Computed values

1. Mn6N (C2/m), neutral point defect Mn_N, 28-atom cell, Mn-rich growth conditions: PET-OMat-S (machine-learned potential) defect formation energy 2.34 eV
2. Ba2TaAs3, film, in (100) orientation,, thickness t ≈ 13 Å (ordered-cell indices), Bi substitution at the outermost As sites: PBEsol work function 2.69 eV
3. BaMn3As3 (P63/m): MACE-MPA-0 (machine-learned potential) bulk modulus 54 GPa
4. Ag3Pd3Cd2 (Fmmm): SevenNet-l3i5 (machine-learned potential) bulk modulus 109 GPa
5. YBiO3(10-11) surface (R-3), 9.8 Å thin film: HSE06 computed smallest direct gap 3.881 eV [expt.: YBiO3 (defective fluorite-type cubic, Fm-3m): smallest direct gap 3.6 eV (film, spectroscopic ellipsometry and optical transmission)]
6. La5Co2Sn (Fmmm), point defect Fe_Co, 1/8 substitution: HSE06 density of states within about 0.4 eV of the Fermi level 0.777 states/eV per atom
7. GeSi4 (I41/amd): r2SCAN lattice constant a 3.875 Å, lattice constant c 27.40 Å
8. Sr5Mg (P-62m): BLYP density of states within about 0.2 eV of the Fermi level 0.767 states/eV per atom
9. Sn3AsTe2 (I4/mmm): r2SCAN-L (remark: doubtful: it includes the strain energy of another functional's geometry) energy of formation -0.13 eV per atom
10. Ir2Zn2Ga (P4/mbm), neutral Ir-on-Ga antisite, 30-atom cell, from the pure elements: HSE06 (remark: doubtful: it includes the strain energy of another functional's geometry) defect formation energy 2.62 eV
11. IrCo3Te8 (C2/m): r2SCAN+rVV10 energy of formation -0.20 eV per atom
12. BaNi3(11-20) surface (R-3m), 12.2 Å thin film: HSE06 density of states within about 0.2 eV of the Fermi level 0.443 states/eV per atom
13. FeCoNi2 (P-3m1): r2SCAN density of states within about 0.2 eV of the Fermi level 0.894 states/eV per atom, mean Fermi velocity 3.339 10⁵ m/s, spin polarisation near the Fermi level -69.52 %, largest spin moment on one atom 2.890 μB
14. Y4CSeS2 (P2/m): r2SCAN-L (remark: doubtful: it includes the strain energy of another functional's geometry) energy of formation -1.79 eV per atom
15. NbMn4In (F-43m): HSE06 density of states within about 0.4 eV of the Fermi level 0.161 states/eV per atom, spin polarisation near the Fermi level 15.45 %, largest spin moment on one atom 4.080 μB
16. V2Pd2C(10-11) surface (R-3m), 4.9 Å thin film: HSE12s (remark: doubtful: it includes the strain energy of another functional's geometry) surface energy 1.94 J/m²
17. Al4PAsSb2 (Amm2), Se substituting for P, 1 in 4: r2SCAN0 (remark: doubtful) net spin moment of the cell 0.500 μB, largest spin moment on one atom 0.030 μB
18. MgCN2(11-20) surface (P63/mmc), 8.1 Å thin film: SCAN+rVV10 computed smallest direct gap 3.607 eV
19. Sr2Zr3O8 (C2/m), point defect S_O (site 1 of 3), 1/16 substitution: HSE06 (remark: doubtful) substitution energy 2.75 eV
20. Ca2ScMoO6 (C2/m): r2SCAN bulk modulus 166 GPa
21. Zr3GeO8 (I-42m), point defect Na_Zr (8-fold site), 1/6 substitution: r2SCAN substitution energy 12.54 eV
22. ordered In0.25Ga0.75P0.75As0.25(11-20) surface (R3m), 9.9 Å thin film: HSE06 computed band gap 1.52 eV
23. IrCo2Ni(11-20) surface (P-6m2), 7.8 Å thin film: HSE03 computed band gap 0.00 eV
24. Cu2TlAlSe4 (I-42m), Ni substituting for Cu, 1 in 8: PBEsol (remark: doubtful: the moment doesn't fit the electron count, so bands are partly filled on this k-mesh) computed gap between filled and empty levels 0.000 eV
25. BaPt2Ga2 (I4/mmm), neutral point defect Pt_Ga, periodic cell with 25 atoms: r2SCAN density of states within about 0.4 eV of the Fermi level 0.493 states/eV per atom
26. LaYCu2S2Te2 (Pc): r2SCAN energy of formation -1.44 eV per atom
27. orthorhombic Pd2Sn(010) surface, 4.3 Å thin film: r2SCAN mean distance to the nearest neighbour 2.719 Å, distance between the film's outermost nuclei 2.575 Å, shortest distance between two atoms 2.677 Å
28. PtS2(001) surface (Fd-3m), 12.5 Å thin film: HISS+SOC ionization potential 6.41 eV
29. TaNb5W2 (I4/mmm), (100) surface, 9.1 Å film: HISS (remark: doubtful: it includes the strain energy of another functional's geometry) surface energy 2.72 J/m²
30. V2PdAgS4 (P-3m1), (11-20) surface, 7.8 Å film: PET-OMat-S (machine-learned potential) surface energy 0.88 J/m²
31. CaLa (P4/nmm): MS-B86bl (remark: doubtful) mean Fermi velocity 3.019 10⁵ m/s
32. ordered In0.5Ga0.5AlO3(001) surface (C2/c), 10.4 Å thin film: HSE12s+SOC computed smallest direct gap 3.645 eV